DFT results

Formula, Space group, Theory, Volume [A^3/atom], experiment
K2Cu2ThSe4, C2/m, r2SCAN+rVV10, 25.3, -
La₃Ni₂Ru, "P4/mmm, no. 123", r2SCAN meta-GGA, 22.1, -
CsReO2F4, P-421m, r2SCAN+rVV10, 22.4, -
LaIrSi, "P6₃/mmc, no. 194", r2SCAN meta-GGA, 21.9, LaIrSi (P213): volume 21.47 Å³/atom (diffraction)
NaLi2TlCl6, R3, r2SCAN meta-GGA, 22.6, -
CoRuO₄, "Pnc2, no. 30", r2SCAN+U, 10.2, -
TaZn₂Al, "P4/mmm, no. 123", r2SCAN meta-GGA, 14.9, -
NaBa₂PuO₆, "Fm3̄m, no. 225", r2SCAN meta-GGA, 15.5, -
FeTiV4O12, C2, r2SCAN+U, 13.6, -
C₁₁H₁₀O₅, "P2₁, no. 4", r2SCAN+rVV10, 8.8, -
Sr2Ni4Ga3Si, P-4m2, r2SCAN meta-GGA, 17.3, -
YbFe₄Sb₁₂, "Im3̄, no. 204", r2SCAN meta-GGA, 22.8, -
LaAg₄Al₈, "I4/mmm, no. 139", r2SCAN meta-GGA, 17.9, -
La₂MgPd₃Zn₄, "P4̄m2, no. 115", r2SCAN meta-GGA, 19.9, -
C₂₀H₂₀Br₂CuN₄O₄, "P1̄, no. 2", r2SCAN+rVV10, 10.0, -
yttrium titanium tantalum oxide, "P2₁/c, no. 14", r2SCAN meta-GGA, 11.7, -
AgPdGaF₆, "P4₂nm, no. 102", r2SCAN meta-GGA, 13.8, -
Nb₂OTe₄Cl₁₀, "P1̄, no. 2", r2SCAN+rVV10, 27.3, -
SrCF, "C2/m, no. 12", r2SCAN meta-GGA, 17.7, -
V₁₀Mo, "C2/m, no. 12", r2SCAN meta-GGA, 13.6, -
CrFeNi6, P4/mmm, r2SCAN meta-GGA, 11.0, -
KFeCr2O8, P-3, r2SCAN+U, 14.6, -
LaAg4Zn2, I4/mmm, r2SCAN meta-GGA, 19.1, -
Bi₇Sb, "Cm, no. 8", r2SCAN+rVV10, 35.0, -
CsCuInP₆O₁₈, "P1̄, no. 2", r2SCAN+U, 14.7, -
Hg3AsS4Br, P63mc, r2SCAN meta-GGA, 26.1, -
strontium digermanide, "R3̄m, no. 166", r2SCAN meta-GGA, 26.0, SrGe2 (P-3m1): volume 25.11 Å³/atom (diffraction)
Mg4RhIrSi2, P-6m2, r2SCAN meta-GGA, 16.6, -
Tl4CaPu3O12, Im-3m, r2SCAN meta-GGA, 15.9, -
FrBiO₃, "R3̄, no. 148", r2SCAN meta-GGA, 21.8, -
Ra₂UO₃N, "Immm, no. 71", r2SCAN meta-GGA, 19.4, -
Tl₂Ho₂USe₆, "C2/m, no. 12", r2SCAN+rVV10, 30.7, -